compound & space group & system & experimental value & method & remark & calculated electronic band gap [eV] \\
\hline
Mn(0001) surface & P6$_{3}$/mmc & 9.9 Å slab & bulk Mn (P4132): band gap 0 eV (a metal, no gap) & vdW-DF3-opt1 & - & 0.00 \\
Al$_{2}$Rh$_{2}$Si & P-3m1 & - & - & HSE06 & - & 0.00 \\
AsS$_{4}$SeZr$_{4}$ & Cm & - & - & r2SCAN & - & 0.00 \\
Ge$_{4}$HfMn$_{4}$Rh$_{4}$Zr$_{3}$ & P-43m & - & - & HSE06 & - & 0.94 \\
Ge$_{2}$LaNi$_{2}$Zr & P-3m1 & - & - & HISS & - & 0.00 \\
Hf4Te3SH4Br4 & R3m & - & - & optPBE-vdW & - & 1.57 \\
CuGe$_{2}$Hf(100) surface & P4/nmm & 5.6 Å slab & bulk CuGe2Hf (P4/nmm): band gap 0 eV (a metal, no gap) & HSE06 & - & 0.00 \\
Fe$_{3}$Ta$_{2}$V & P6$_{3}$/mmc & - & - & r2SCAN & doubtful & 0.00 \\
Ca$_{2}$YZn$_{3}$ & - & thin (110)-oriented layer, ca. 8 Å thick, outermost calcium exchanged for barium & - & HSE06 & - & 0.00 \\
Ba$_{3}$PoSe$_{2}$ & P-3m1 & - & - & HSE06 & - & 2.11 \\
PtAg & Pmmn & (010) surface, 4.7 Å film & - & HSEsol+SOC & - & 0.00 \\
RuSi$_{2}$Zr$_{2}$ & Immm & - & - & vdW-DF2 & - & 0.00 \\
InMgSc$_{3}$(110) surface & Cmcm & 9.1 Å slab & - & LDA (VWN) & - & 0.00 \\
Hf$_{2}$S$_{6}$Sn & P-31m & isolated sheet, 2 ML & - & r²SCAN+D3(BJ) & - & 1.11 \\
F$_{6}$MgSn(11-20) surface & R-3 & 8.0 Å slab & - & PBEsol & - & 4.68 \\
BaLa$_{3}$(110) surface & P4/mmm & 10.5 Å slab & - & HISS & - & 0.00 \\
GeSi$_{2}$Ti$_{2}$V & Cmmm & - & - & optPBE-vdW & - & 0.00 \\
FeGaMn(110) surface & I4mm & 9.2 Å slab & - & HSE06 & - & 0.00 \\
RuSe$_{2}$Zr$_{6}$ & P-62m & - & - & HSE12s & - & 0.00 \\
In$_{2}$Rh(101) surface & I4/mcm & 8.6 Å slab & - & HSE06 & - & 0.00 \\
GaHf$_{2}$Mn$_{3}$(10-10) surface & P6$_{3}$/mmc & 8.5 Å slab & - & HSE06 & - & 0.00 \\
CaN$_{2}$Ta(10-10) surface & R-3m & 9.1 Å slab & - & HISS+SOC & - & 0.00 \\
InPd$_{2}$Zr & - & thin (110)-oriented layer, thickness ≈ 9 Å & - & HSE06 & - & 0.00 \\
Sr2CoOsO6 & I4/m & - & - & PBEsol+SOC & - & 0.00 \\